DFT results

With r2SCAN meta-GGA, we obtain for ZrVAg (P4/nmm, #129) (P = 7.5 GPa) a volume of 17 A^3/atom.
With rVV10, we obtain for VSe2 (R3m, #160) (P = 3 GPa) a volume of 20 A^3/atom.
With r2SCAN meta-GGA, we obtain for OsGaAl (I4mm, #107) a volume of 14 A^3/atom.
Calculations on ZrNi2Si2 (I4/mmm, #139) with DFT (PBEsol) yield a volume of 13 A^3/atom. Experiment gives it a volume of 13.61 Å³/atom (diffraction).
With r2SCAN meta-GGA, we obtain for MoN (P6_3/mmc, #194) a volume of 10 A^3/atom. In the lab, MoN (P63mc) shows a volume of 10.01 Å³/atom (diffraction).
With r2SCAN meta-GGA, we obtain for Nb4Rh4Bi3Sb (P-43m, #215) a volume of 21 A^3/atom.
Calculations on Hf3Zr3C (P1, #1) with DFT (PBEsol) yield a volume of 20 A^3/atom.
Calculations on ordered CuAlSe0.5S1.5 (C2, #5) (-1% axial strain in the [010] direction) with SOGGA yield a volume of 19 A^3/atom.
Calculations on LaCuO2 (P6_3/mmc, #194) with WC yield a volume of 18 A^3/atom. In the lab, LaCuO2 (R-3m) shows a volume of 18.10 Å³/atom (diffraction).
With r2SCAN meta-GGA, we obtain for TiN (Cm, #8) a volume of 11 A^3/atom. Experiment gives TiN (Fm-3m) a volume of 9.49 Å³/atom (diffraction).
Calculations on ScLiGaAl (Pmmm, #47) with r2SCAN+SOC yield a volume of 17 A^3/atom.
With OFR2, we obtain for CaYPt2 (P4/mmm, #123) a volume of 21 A^3/atom.
Calculations on ordered In0.2Ga0.8N (I-4m2, #119) with r2SCAN+SOC yield a volume of 12 A^3/atom.
With DFT-LDA, we obtain for ordered Cd0.75Hg0.25O (Pm-3m, #221) a volume of 13 A^3/atom.
With HSE06 hybrid DFT, we obtain for CaSb2O6 (C2/m, #12) a volume of 14 A^3/atom. In the lab, CaSb2O6 (P-31m) shows a volume of 13.27 Å³/atom (294 K, diffraction).
Calculations on MgYIr2Ga2 (P-3m1, #164) with HSE06 hybrid DFT yield a volume of 18 A^3/atom.
Calculations on RbIn2ClBr2 (I4/mmm, #139) with r2SCAN meta-GGA yield a volume of 36 A^3/atom.
Calculations on Zr2AgCd (P4/mmm, #123) with HSE06 hybrid DFT yield a volume of 21 A^3/atom.
Calculations on Ti4ZnInP2 (P-6m2, #187) with rVV10+U yield a volume of 18 A^3/atom.
Calculations on LiAg2SbS4 (I-4) with SOGGA11 yield a volume of 26 A^3/atom.
Calculations on Cd3TiRh4 (P4/mmm, #123) with DFT (PBEsol) yield a volume of 15 A^3/atom.
Calculations on TiAu2Al (Fm-3m) with DFT-LDA yield a volume of 16 A^3/atom.
Calculations on Rh2In2Sn (P-3m1, #164) with MS-PBEl yield a volume of 19 A^3/atom.
Calculations on Zr5Si (R32, #155) with OFR2 yield a volume of 21 A^3/atom.